DFT results

When a V_F× center (site 1 of 2) in triclinic NbS₂F₂ [P1̄, #2] (supercell of 30 atoms) is calculated with HSE06+D3(BJ) (remark: doubtful), the calculated maximum bandgap in the neighbourhood of the Fermi energy is 1.541 eV.

Experiment gives undoped Sn2Na3F6Cl (R-3c) a band gap of 3.88 eV (UV-vis-NIR diffuse reflectance). We ran HSE06 hybrid DFT on a Ca_Na center (site 2 of 2) in rhombohedral Sn₂Na₃F₆Cl [R3̄c, #167] (site fraction 1/6) (remark: doubtful: the cells may be in different spin or electronic states, so their differences needn't come from the stated change) and found that its calculated maximum bandgap in the neighbourhood of the Fermi energy is 2.036 eV, its M_tot per cell is 0.000 μ_B and its largest local spin magnetic moment μ_spin is 0.000 μ_B.

We ran N12 on a Tl_In center in monoclinic sodium indium rhodium oxide Na₂InRhO₄ [P2/m, #10] (site fraction 1/4) and found that its calculated maximum bandgap in the neighbourhood of the Fermi energy is 1.164 eV and its calculated energy gap between occupied and unoccupied states is 1.164 eV.

When triclinic Ga₂AgS₃I [P1, #1] is calculated with evGW0@r2SCAN, the calculated maximum bandgap in the neighbourhood of the Fermi energy is 2.564 eV and the calculated energy gap between occupied and unoccupied states is 2.564 eV.

When a V_O× center in monoclinic MnC₆N₆H₈O₂ [C2/m, #12] (supercell of 46 atoms) is calculated with optB88-vdW, the calculated maximum bandgap in the neighbourhood of the Fermi energy is 1.490 eV and the calculated energy gap between occupied and unoccupied states is 1.490 eV.

Experimentally, undoped In2Ge2O7 (C2/m) has a band gap of 4.43 eV. When a Hg_In center in cubic indium germanate [Fd3̄m, #227] (site fraction 1/8) is calculated with ωB97X, the calculated maximum bandgap in the neighbourhood of the Fermi energy is 2.734 eV, the calculated energy gap between occupied and unoccupied states is 0.000 eV, the M_tot per cell is 1 μ_B and the largest local spin magnetic moment μ_spin is 0.180 μ_B.

In the lab, MnWO4 (P2/c) shows an ordered moment of 4.6 μB (for Mn, at a low temperature, by neutron powder diffraction, on a polycrystal). We ran RS-DDH on orthorhombic manganese(II) tungstate [Cmcm, #63] (remark: not the ground state) and found that its calculated maximum bandgap in the neighbourhood of the Fermi energy is 4.762 eV, its calculated energy gap between occupied and unoccupied states is 4.762 eV and its largest local spin magnetic moment μ_spin is 4.406 μ_B.

When a P_As× center in orthorhombic B₅N₃PAs [Imm2, #44] (supercell of 50 atoms) is calculated with optB88-vdW, the calculated maximum bandgap in the neighbourhood of the Fermi energy is 0.766 eV and the calculated energy gap between occupied and unoccupied states is 0.766 eV.

We ran HSE06 hybrid DFT on Y substituting for Cd in CdIn2O4 [I41/amd] (1 in 4) and found that its calculated maximum bandgap in the neighbourhood of the Fermi energy is 2.378 eV and its calculated energy gap between occupied and unoccupied states is 0.000 eV.

When an Oᵢ× center in monoclinic SrH₄O₂I₂ [C2/m, #12] (supercell of 27 atoms) is calculated with r2SCAN meta-GGA, the calculated maximum bandgap in the neighbourhood of the Fermi energy is 3.106 eV and the calculated energy gap between occupied and unoccupied states is 3.106 eV.

When a Snᵢ× center in monoclinic tin zinc oxide SnZnO₂ [Pm, #6] (supercell of 32 atoms) is calculated with HISS, the calculated maximum bandgap in the neighbourhood of the Fermi energy is 1.244 eV and the calculated energy gap between occupied and unoccupied states is 1.244 eV.

We ran PBEsol+D3(BJ) on rhombohedral Sb₂Se₂Te [R3m, #160] and found that its calculated maximum bandgap in the neighbourhood of the Fermi energy is 0.502 eV and its calculated energy gap between occupied and unoccupied states is 0.502 eV.

We ran DD-RSH-CAM on rhombohedral magnesium gallium hafnium oxide MgGa₂HfO₆ [R3, #146] and found that its calculated maximum bandgap in the neighbourhood of the Fermi energy is 6.750 eV and its calculated energy gap between occupied and unoccupied states is 6.750 eV.

We ran DFT (PBEsol) on monoclinic scandium indium nitride Sc₂InN₃ [C2/c, #15] and found that its calculated maximum bandgap in the neighbourhood of the Fermi energy is 1.304 eV and its calculated energy gap between occupied and unoccupied states is 1.304 eV.

In the lab, undoped Si (4-layer polytype, P63/mmc) shows a band gap of 1.2 eV (optical transmission). When Na substituting for Si in hexagonal diamond Si [P63/mmc] (1 in 36) is calculated with HSE06 hybrid DFT, the calculated maximum bandgap in the neighbourhood of the Fermi energy is 0.279 eV and the calculated energy gap between occupied and unoccupied states is 0.000 eV.

We ran HSE06 hybrid DFT on Cr substituting for Mn in Na2PbMnCl6 [R3] (1 in 4) (remark: doubtful) and found that its calculated maximum bandgap in the neighbourhood of the Fermi energy is 2.289 eV and its calculated energy gap between occupied and unoccupied states is 2.289 eV.

We ran HSE06 hybrid DFT on a V_Se× center (site 2 of 3) in monoclinic ordered CdS₀.₄Se₀.₆ [Cm, #8] (supercell of 30 atoms) and found that its calculated maximum bandgap in the neighbourhood of the Fermi energy is 1.715 eV and its calculated energy gap between occupied and unoccupied states is 1.715 eV.

When a Na_Sr center (8-fold site) in beta-strontium orthosilicate [P2₁/c, #14] (site fraction 1/8) is calculated with TM, the calculated maximum bandgap in the neighbourhood of the Fermi energy is 3.859 eV and the calculated energy gap between occupied and unoccupied states is 0.502 eV.

In experiments on undoped GeO2 (rutile, P42/mnm), the band gap is 4.6 eV (single crystal, spectroscopic ellipsometry). When a N_O center (site 2 of 2) in tetragonal germanium oxide [I4̄, #82] (site fraction 1/24) is calculated with DFT (PBEsol) (remark: doubtful), the calculated maximum bandgap in the neighbourhood of the Fermi energy is 2.005 eV.

We ran DFT-LDA on a S_Ga× center (next to 1 Ga, 2 S and 1 Se) in a sheet of ordered GaSe₀.₅S₀.₅ (supercell of 32 atoms) and found that its calculated maximum bandgap in the neighbourhood of the Fermi energy is 1.350 eV and its calculated energy gap between occupied and unoccupied states is 0.321 eV.

As measured, undoped SnS2 (hexagonal, P-3m1) has a band gap of 2.3 eV. We ran HSEsol on a Se_Sn center (site 2 of 2) in rhombohedral tin(IV) sulfide [R3̄m, #166] (site fraction 1/12) and found that its calculated maximum bandgap in the neighbourhood of the Fermi energy is 1.769 eV and its calculated energy gap between occupied and unoccupied states is 1.769 eV.

We ran HSE06 hybrid DFT on a neutral Rb vacancy (site 3 of 3) in FrRb3Te2 [P-4m2] (24-atom cell) and found that its calculated maximum bandgap in the neighbourhood of the Fermi energy is 2.075 eV, its M_tot per cell is 1 μ_B and its largest local spin magnetic moment μ_spin is 0.185 μ_B.

We ran HSE06 hybrid DFT on Bi substituting for Te in CsLaTe2 [P63/mmc] (25% Bi) and found that its calculated maximum bandgap in the neighbourhood of the Fermi energy is 0.564 eV and its calculated energy gap between occupied and unoccupied states is 0.000 eV.

We ran DFT (PBEsol) on a Cu_Zn center in tetragonal beryllium zinc sulfide BeZnS₂ [I4̄2d, #122] (site fraction 1/8) (remark: doubtful: the moment doesn't fit the electron count, so bands are partly filled on this k-mesh) and found that its calculated maximum bandgap in the neighbourhood of the Fermi energy is 2.737 eV and its calculated energy gap between occupied and unoccupied states is 0.000 eV.

We ran HLE16 on a Hg_Cd center (next to 4 S) in trigonal ordered Cd₀.₂₅Zn₀.₇₅S₀.₇₅Se₀.₂₅ [P3m1, #156] (site fraction 1/8) and found that its calculated maximum bandgap in the neighbourhood of the Fermi energy is 1.952 eV and its calculated energy gap between occupied and unoccupied states is 1.952 eV.

We ran RS-DDH on Cd5ZnS5Se [Cm] and found that its calculated maximum bandgap in the neighbourhood of the Fermi energy is 2.374 eV and its calculated energy gap between occupied and unoccupied states is 2.374 eV.

When monoclinic potassium tantalum niobium oxide K₃TaNb₂O₉ [Pm, #6] is calculated with r2SCAN meta-GGA, the calculated maximum bandgap in the neighbourhood of the Fermi energy is 2.423 eV and the calculated energy gap between occupied and unoccupied states is 2.423 eV.

When a Lu_La center in rhombohedral lithium lanthanum iron oxide LiLa₂FeO₆ [R3̄, #148] (site fraction 1/8) is calculated with B1WC (remark: not the ground state), the calculated maximum bandgap in the neighbourhood of the Fermi energy is 2.172 eV, the calculated energy gap between occupied and unoccupied states is 2.172 eV, the M_tot per cell is 12 μ_B and the largest local spin magnetic moment μ_spin is 2.562 μ_B.

We ran vdW-DF3-opt2 on Al4Sb3P [P-43m] and found that its calculated maximum bandgap in the neighbourhood of the Fermi energy is 0.817 eV and its calculated energy gap between occupied and unoccupied states is 0.817 eV.

When monoclinic Zn₃AsBr₂I [Pm, #6] is calculated with r2SCAN meta-GGA, the calculated maximum bandgap in the neighbourhood of the Fermi energy is 1.888 eV and the calculated energy gap between occupied and unoccupied states is 1.888 eV.

We ran HSE06 hybrid DFT on an O_N center (next to 3 In and 1 Sc) in trigonal scandium indium aluminum nitride Sc₂In₃AlN₆ [P31m, #157] (5.56% O doping) and found that its calculated maximum bandgap in the neighbourhood of the Fermi energy is 2.156 eV and its calculated energy gap between occupied and unoccupied states is 0.000 eV.

When orthorhombic lanthanum bismuth aluminum oxide LaBiAl₂O₆ [Imm2, #44] is calculated with WC, the calculated maximum bandgap in the neighbourhood of the Fermi energy is 2.919 eV and the calculated energy gap between occupied and unoccupied states is 2.919 eV.